Computed values

* V2O5 (P-1, triclinic): r2SCAN atomic volume 12.6 Å³/atom; vs observed: V2O5 (Pmmn): volume 12.65 Å³/atom (diffraction)
* Ga3Ba2Ge (P6/mmm, hexagonal): PBEsol atomic volume 27.2 Å³/atom
* RbKH2I4 (I422): PBEsol atomic volume 35.1 Å³/atom
* RuSrBa2Sb2O6 (P-3m1, trigonal): r2SCAN atomic volume 16.4 Å³/atom